Calculations on rhombohedral Ti$_6$V$_7$C$_{12}$ (R$\bar{3}$, no. 148) with r²SCAN yield a formation energy of -0.75 eV per atom.
Calculations on trigonal Mg$_2$CdB$_{30}$C$_6$N$_{24}$ (P$\bar{3}$, no. 147) with r²SCAN yield a calculated E$_g$ of 1.46 eV.
With HSE, we obtain for tetragonal Ra$_2$PoO$_4$ (I4/mmm, no. 139) a calculated E$_g$ of 0.95 eV.
Experiment gives YPtIn (P-62m) a band gap of 0 eV (a metal, no gap). With r²SCAN, we obtain for hexagonal YPtIn (P$\bar{6}$2m, no. 189) a calculated E$_g$ of 0.00 eV.
With r2SCAN+U, we obtain for monoclinic K$_3$Mo$_2$O$_8$ (C2/m, no. 12) (remark: the magnetic order is undecided) a net magnetization of 0.08 μB per atom.
Calculations on monoclinic Cs$_2$S$_6$O$_{19}$ (C2/c, no. 15) (no spin) with r2SCAN+rVV10 yield a formation energy of -1.46 eV per atom.
With r²SCAN, we obtain for rhombohedral Y$_3$Tl$_2$C$_2$ (R$\bar{3}$m, no. 166) a mass density of 7.51 g/cc, an energy relative to the most stable decomposition products of 86 meV/atom, an atomization energy per atom of 4.94 eV per atom and a density of states at the Fermi level of 0.46 per eV per atom.
Calculations on hexagonal Li$_8$Ti$_{12}$B$_{32}$F (P$\bar{6}$m2, no. 187) with r²SCAN yield a formation energy of -0.92 eV per atom.
With r2SCAN+rVV10, we obtain for tetragonal PbBiCuO$_2$Te (P4/nmm, no. 129) (orbitals: Bi Cu O Pb Te) a Pb p-projected share of the lowest unoccupied states of the isolated monolayer of 20 %, a Te s contribution to the monolayer conduction band minimum of 0.00 % and a Te p-projected share of the lowest unoccupied states of the isolated monolayer of 0.00 %.
With r²SCAN, we obtain for Na2CdO2 (C2/c) an atomic volume of 14.9 A^3/atom.
Calculations on orthorhombic Sr$_2$PaN$_3$(010) surface (Fddd, no. 70) with r2SCAN+rVV10 yield a valence band maximum below the vacuum level of 2.76 eV.
Calculations on trigonal La$_7$C$_{54}$ (P$\bar{3}$1m, no. 162) with r2SCAN+rVV10 yield a net magnetization of 0.00 μB per atom.
With r²SCAN, we obtain for Na3AlTe3 (Cmce) an electronic part of the relative permittivity at the r²SCAN level of 4.46.
With GGA-PBEsol, we obtain for cubic Ca$_3$GaO(211) surface (Pm$\bar{3}$m, no. 221) an E$_{surf}$ of 0.90 J/m2.
Calculations on rhombohedral NaLi$_5$MgTe$_4$ (R3m, no. 160) with optB86b-vdW yield a formation energy of -0.99 eV per atom.
Calculations on Nd2Ge2O7 (Fd-3m) with HSE (remark: 4f levels left out) yield a calculated minimum direct energy gap of 4.62 eV and a calculated band gap with SOC of 4.41 eV.
Calculations on cubic MgTi$_3$N$_4$ (Pm$\bar{3}$m, no. 221) with the RPA on formation and cohesion (on r2SCAN's orbitals) yield a ΔE$_f$^RPA of -1.59 eV per atom and a cohesive energy in the random-phase approximation of 5.87 eV per atom.
Calculations on hexagonal La$_3$InC$_{24}$ (P$\bar{6}$m2, no. 187) with r2SCAN+rVV10 yield an atomic volume of 11.8 A^3/atom.
With G0W0 with the Wannier-Mott model (from r2SCAN), we obtain for hexagonal sodium arsenide (P6$_3$cm, no. 185) (remark: with the binding by the Wannier-Mott model) a calculated G0W0+BSE optical gap of 1.08 eV and a lowest G₀W₀-BSE excitation energy at Q = 0 of 1.08 eV.
Calculations on orthorhombic BaCu$_2$P$_4$(013) surface (Fddd, no. 70) with r²SCAN yield an E$_{vac}$ − E$_F$ of 3.63 eV.
With r²SCAN, we obtain for tetragonal Zn$_3$Al$_6$SiP$_4$Se$_8$ (I$\bar{4}$2m, no. 121) a modulus of elasticity in shear of 35 GPa and a Young's modulus (Y) of 89 GPa.
Calculations on triclinic Li$_4$CdGe$_2$Te$_2$Se$_5$ (P1, no. 1) with derived from HSE06, and from the study of doping limits (r2SCAN+rVV10, against HSE06's band edges) yield an energy difference between the n-type and p-type doping limits of 0.59 eV.
Calculations on the (01-12) surface of CsLaThGeS2 (P3m1) with r2SCAN+rVV10 (remark: may be polar) yield an E$_{surf}$ of 0.63 J/m2.
Calculations on orthorhombic Ti$_2$TaC$_3$ (Immm, no. 71) with r²SCAN yield a formation energy of -0.95 eV per atom.
With r²SCAN, we obtain for Cu2ZnSiTe4 (I-4) an atomic volume of 26.6 A^3/atom.
With HSEsol, we obtain for cubic Hg$_{26}$SiCS$_{26}$ (F$\bar{4}$3m, no. 216) (no spin) a mass density of 7.59 g/cc.
With r²SCAN, we obtain for cubic Os$_2$TaAl (Fm$\bar{3}$m, no. 225) a mass density of 16.49 g/cc, an atomization energy per atom of 7.60 eV per atom and a density of states at the Fermi level of 0.03 per eV per atom.
Calculations on tetragonal LaOs$_2$Ge$_2$(001) surface (I4/mmm, no. 139) with r²SCAN yield an E$_{vac}$ − E$_F$ of 2.31 eV.
With r2SCAN+rVV10, we obtain for half-Heusler TiIrSb (F$\bar{4}$3m, no. 216) a mass density of 10.49 g/cc, an energy relative to the most stable decomposition products of -222 meV/atom and an atomization energy per atom of 6.02 eV per atom.
Calculations on monoclinic Sr$_2$Dy$_2$Cu$_4$Mg$_2$S$_9$ (C2/m, no. 12) with r²SCAN yield a formation energy of -1.56 eV per atom.
Calculations on tetragonal Th$_3$Au$_4$Sn$_4$ (I$\bar{4}$2m, no. 121) with r²SCAN yield a formation energy of -0.58 eV per atom.
Calculations on orthorhombic Dy$_2$NiSn$_6$(110) surface (Cmmm, no. 65) (no spin) with r²SCAN yield an E$_{surf}$ of 0.89 J/m2.